Simulation summary

We ran r2SCAN on FeNiB$_{2}$ [No. 38] and found that its net magnetic moment μ is 0.00 μB/atom.

We ran r²SCAN+U on CdMnFe$_{4}$O$_{8}$ [No. 216] and found that its calculated smallest direct band-gap energy E$_{g}$,dir is 1.48 eV and its calculated band gap including spin-orbit coupling is 1.47 eV.

We ran DD-r²SCANH with spin-orbit coupling on Sr$_{6}$ScAl(BO$_{3}$)$_{6}$ [No. 148] and found that its calculated bandgap energy is 8.86 eV.

We ran r²SCAN+rVV10 on ordered Mg$_{0.75}$Zn$_{2.25}$As$_{2}$ [No. 24] and found that its atomic volume is 20.8 Å³/atom.

We ran HSE06 on Be4AlAsSe4 [Cmc21] and found that its calculated smallest direct band-gap energy E$_{g}$,dir is 3.66 eV, its calculated band gap including spin-orbit coupling is 3.31 eV, its calculated density is 4.14 g/cm3 and its energy above the lowest-energy combination of other phases is 45 meV/atom.

We ran r²SCAN+DMFT at 600 K with no U on the anions, paramagnetic on Ni2ScIn2SnO8 [C2/m] (double counting: following, bands: r2scan, kelvin: 600, wavelength: 5000) and found that its DMFT energy of the lowest plasmon for the most conductive or the average polarisation is 1.26 eV.

We ran Boltzmann equation in r²SCAN on lithium aluminium oxide [No. 122] (temperature: 300) and found that its Tr(κ$_{L}$)/3 (r2SCAN, T = 300 K) is 30.0 W m-1 K-1, its worst-direction phonon thermal conductivity k$_{ph}$ at room temperature (Boltzmann transport, r2SCAN) is 26.27 W m-1 K-1, its κ$_{L}$ anisotropy (max/min) at room temperature from the r²SCAN phonon BTE is 1.43, its r2SCAN BTE mode-averaged phonon linewidth normalized by frequency at room temperature is 0.70 % and its off-diagonal share of the lattice thermal conductivity at room temperature from r2SCAN Boltzmann transport is 2.00 %. Experimentally, LiAlO2 (P41212) has a thermal conductivity of 13.5 W/(m K) (300 K, experimental value quoted from Ortiz et al.).

We ran a symmetry test for piezoelectricity on Mg$_{6}$Hf$_{2}$N$_{6}$ClF [No. 225] and found that its maximum thickness-mode coupling k_t² for longitudinal bulk acoustic waves is 0.0 %, its d$_{33}$,max is 0.0 pC/N, its magnitude of the longitudinal piezoelectric coefficient d$_{33}$ along c is 0.0 pC/N, its highest longitudinal piezoelectric stress constant is 0.00 C/m2, its maximum effective transverse piezoelectric coefficient e$_{31}$,f is 0.00 C/m2 and its maximum piezoelectric voltage constant g$_{33}$ is 0.0 mV m/N.

We ran r2SCAN on YHfOF$_{5}$ [No. 26] and found that its calculated smallest direct band-gap energy E$_{g}$,dir is 5.42 eV.

When Y14N9S5 [R-3m] is calculated with r²SCAN, from the optical spectrum, the free-carrier plasma frequency ω$_{p}$ is 3.66 eV.

When BaTi$_{4}$V$_{6}$O$_{24}$ [No. 148] is calculated with r²SCAN+U, the net magnetic moment μ is 0.00 μB/atom.

We ran DD-r²SCANH with spin-orbit coupling on LaNF [No. 12] and found that its calculated bandgap energy is 2.97 eV.

When NiPtS$_{2}$Cl$_{2}$ [No. 164] is calculated with HSE06, the calculated bandgap energy is 2.56 eV.

When In3Sn3Sb2 [P-4m2] (start: r²SCAN) is calculated with G0W0 from r²SCAN, the τ$_{e}$ at 2 eV (G₀W₀) is 14.3 fs, the inelastic mean free path of electrons at 2 eV from one-shot GW is 8.0 nm, the hot-hole lifetime at 2 eV (G0W0) is 5.4 fs, the hole λ$_{inel}$ (2 eV, G₀W₀) is 2.4 nm and the inelastic mean free path of electrons at 5 eV from one-shot GW is 2.2 nm.

We ran r2SCAN on Zn2Be3Si5N10 [I212121] and found that its atomic volume is 9.1 Å³/atom.

When CaAl$_{2}$C$_{2}$ [No. 164] (wavelength: 405, thickness: 400, diameter: 20, bias: 0.8, gap: HSE06, bands: semilocal, shift: 0.2) is calculated with AMSET (on r²SCAN's bands) (remark: with an input set by hand), the μ$_{e}$ in the photodiode is 233.8 cm²/(V s) and the μ$_{p}$ in the photodiode is 78.3 cm²/(V s).